Zn2AsBr in R3m, sheared by +0.75% between the [0001] and [1-100] axes by optB88-vdW → lowest optical phonon at the zone centre (negative if imaginary) 49.07 cm⁻¹
BaB6 in Pm-3m, -2.4% biaxial strain parallel to (110) by PET-OMAD-S+D3(BJ) (machine-learned potential) → lowest optical phonon at the zone centre (negative if imaginary) 219.3 cm⁻¹
Ge7C in Pmn21 by GGA-PBEsol → lowest optical phonon at the zone centre (negative if imaginary) 41.84 cm⁻¹
FeNiPBr in P3m1 by MACE-MPA-0 (machine-learned potential) → lowest optical phonon at the zone centre (negative if imaginary) 45.66 cm⁻¹
WMo2Si6 in C222, ε = -4.5% along [010], all other strain components zero by PET-OMAD-S (machine-learned potential) → lowest optical phonon at the zone centre (negative if imaginary) 170.2 cm⁻¹
ZnIn2Se4 in I-4, +1.5% biaxial strain in the (001) plane by r²SCAN → lowest optical phonon at the zone centre (negative if imaginary) 68.16 cm⁻¹, mean electronic relative permittivity 6.695, long-wavelength refractive index (mean over directions) 2.588; vs experimental value: ZnIn2Se4 (I-4): electronic permittivity 6.84 (film, nanostructure, transmittance and reflectance)
cubic SrHfO3 in Pm-3m by r²SCAN → lowest optical phonon at the zone centre (negative if imaginary) 43.85 cm⁻¹
Ca2InSbO6 in P4/mmm by GGA-PBEsol → lowest optical phonon at the zone centre (negative if imaginary) -136.9 cm⁻¹, mean electronic relative permittivity 4.351, long-wavelength refractive index (mean over directions) 2.086, birefringence (extraordinary less ordinary index) 0.011